Crystal	Space group	System	Method	Remark	Result	experiment
potassium hexafluoronickelate(IV)	Fm-3m	-	MACE-MPA-0 (machine-learned potential)	-	V/N 16.4 Å³ per atom	-
intermetallic ScAgGa	P31m	Cu_Ag (next to 3 Ga and 6 Sc), 1 in every 9 substituted	DFT-HSE06	-	substitutional energy -0.19 eV	-
intermetallic V₂Pt₃Zn	P4/mmm	(1 1 0) surface plane, 5.8 Å thick	BEEF-vdW	-	work function 4.97 eV	-
LiLuC₂O₆	R-3	Zn_Li, 1 in every 4 substituted	DFT-HSE06	doubtful: the moment doesn't fit the electron count, so bands are partly filled on this k-mesh	calculated widest band gap in the vicinity of the Fermi level 6.073 eV; calculated energy gap between occupied and unoccupied states 0.000 eV; net magnetic moment of the simulation cell (spin only) 0.750 μ_B; largest single-site spin moment (m_max) 0.035 μ_B	-
intermetallic MgSc₃Fe₂	P4/mmm	(1 1 0) surface plane, 6.6 Å thick	DFT-r2SCAN	-	average nearest-neighbor distance ⟨d_NN⟩ 2.747 angstrom; height difference between the highest and lowest nuclei in the film 4.732 angstrom; shortest nearest-neighbor distance 2.604 angstrom	-
cesium cadmium thallium chloride CsCdTlCl₆	P312	Vac_Cl (q = 0), 27-atom supercell	AM05	-	net magnetic moment of the simulation cell (spin only) 1 μ_B; largest single-site spin moment (m_max) 0.291 μ_B	-
intermetallic CrAu₈	I4/mmm	Pd_Au (next to 10 Au and 2 Cr), 1 in every 24 substituted	r²SCAN+rVV10	doubtful: it includes the strain energy of another functional's geometry	substitutional energy -0.38 eV	-
CrMnCoSi	F-43m	neutral Cr vacancy, 32-atom cell, from the pure elements	DFT-r2SCAN	doubtful: the cell may not be fully relaxed	defect formation enthalpy ΔH_f -3.23 eV	-
cobalt lead silicide Co₁₁Pb₃Si₂	P4/mmm	-	DFT-r2SCAN	-	net magnetic moment μ 0.95 Bohr magnetons per atom	-
strontium palladium fluoride SrPdF₄	I4/mcm	Pb_Sr, 1 in every 4 substituted	r²SCAN+rVV10	-	substitutional energy 5.11 eV	-
intermetallic Co₄PtNi₂	R3m	(11-20) surface plane, 5.1 Å thick	DFT-r2SCAN	-	work function 4.59 eV	-
intermetallic TiTaMoCo	F-43m	(1 1 0) surface plane, 8.7 Å thick	DFT-r2SCAN	-	specific surface energy 2.69 J/m2	-
Sc₅Si₂Sb	Fmmm	Vac_Sb (q = 0), supercell size: 32 atoms, reference: pure elements	r²SCAN+SOC	doubtful: it includes the strain energy of another functional's geometry	defect formation enthalpy ΔH_f 4.51 eV	-
MnRh2Si	I4/mmm	-	PET-OMat-S (machine-learned potential)	-	V/N 13.3 Å³ per atom	-
La₃Mn₂Sb₃O₁₄	R-3m	Cu_Mn (8-fold site), 1 in every 4 substituted	DFT-PBEsol	-	substitutional energy 1.46 eV	-
Hf2AlN MAX phase	P63/mmc	-	rev-vdW-DF2	-	mean density of states in a window of roughly ±0.4 eV centred on E_F 0.328 states/eV per atom	-
intermetallic SrMgNiGa	R3m	Ga_Ni (q = 0), supercell size: 32 atoms, reference: pure elements	WC	doubtful: it includes the strain energy of another functional's geometry	defect formation enthalpy ΔH_f -0.60 eV	-
intermetallic Ta₂Fe₃Ga	P6₃/mmc	-	DFT-HSE06	-	mean density of states in a window of roughly ±0.4 eV centred on E_F 0.617 states/eV per atom; near-E_F spin polarization 33.53 %; largest single-site spin moment (m_max) 2.720 μ_B	-
intermetallic ScRuAl₅	P4/mmm	-	DFT-PBEsol	-	mean density of states in a window of roughly ±0.4 eV centred on E_F 0.377 states/eV per atom	-
lanthanum manganese nickel oxide La₂MnNiO₆	P2₁/c	-	DFT-HSE06	-	calculated energy gap 2.92 eV	band gap 1.42 eV (monoclinic B-site ordered double perovskite, ceramic, UV-visible absorption)
Hf₃Zr₂C₄N	R-3m	Vac_Hf (q = 0) (site 1 of 2), 30-atom supercell	DFT-PBEsol	doubtful: it relaxed to a cell whose proportions differ from the given one's by over 8%	mean density of states in a window of roughly ±0.4 eV centred on E_F 0.286 states/eV per atom	-
scandium nitride Sc₂N	I4₁/amd	(0 0 1) surface plane, 4.7 Å thick	DFT-PBEsol	-	mean density of states in a window of roughly ±0.2 eV centred on E_F 0.997 states/eV per atom	-
intermetallic Mg₃Pt₄Zn	C2/m	-	DFT-r2SCAN	-	mean density of states in a window of roughly ±0.4 eV centred on E_F 0.232 states/eV per atom	-
palladium bismuth selenide Pd₄BiSe	C2/m	Pt_Pd (next to 1 Bi, 7 Pd and 3 Se), 1 in every 16 substituted	DFT-r2SCAN	-	substitutional energy 0.47 eV	-
indium gallium aluminum antimonide In₃GaAlSb₅	Imm2	(1 0 0) surface plane, 6.8 Å thick	DFT-HSE06	-	specific surface energy 0.50 J/m2	-
ZrGaSe	P4/nmm	neutral Ga interstitial, 24-atom cell, from the pure elements	r²SCAN-L	doubtful: it includes the strain energy of another functional's geometry	defect formation enthalpy ΔH_f 0.92 eV	-
intermetallic MoRh₃Zn₂	P4/mmm	(1 0 1) surface plane, 5.4 Å thick	r²SCAN+SOC	-	work function 4.20 eV	-
PtAu2Zn	P4mm	Ni substituting for Zn, 1 in 8	DFT-r2SCAN	-	mean density of states in a window of roughly ±0.4 eV centred on E_F 0.337 states/eV per atom	-
4H-silver iodide	-	sheet, 4L	r²SCAN+D3(BJ)	-	ionization energy 5.94 eV	-
rhodium nickel phosphide RhNiP	P4/nmm	Cu_Ni, 1 in every 8 substituted	DFT-r2SCAN	-	a-axis length 3.496 angstrom; c lattice constant 5.857 angstrom; mean dopant–neighbour distance over the 12 closest atoms 2.518 angstrom; volume change per atom 0.714 %	-
BeB2C2	Pmmn	neutral Be-on-B antisite (site 3 of 3), 40-atom cell, from the pure elements	DFT-r2SCAN	-	defect formation enthalpy ΔH_f 2.82 eV	-
barium magnesium oxide BaMgO₂	Pnma	(0 1 0) surface plane, 8.7 Å thick	DFT-HSE06	-	ionization energy 4.48 eV	-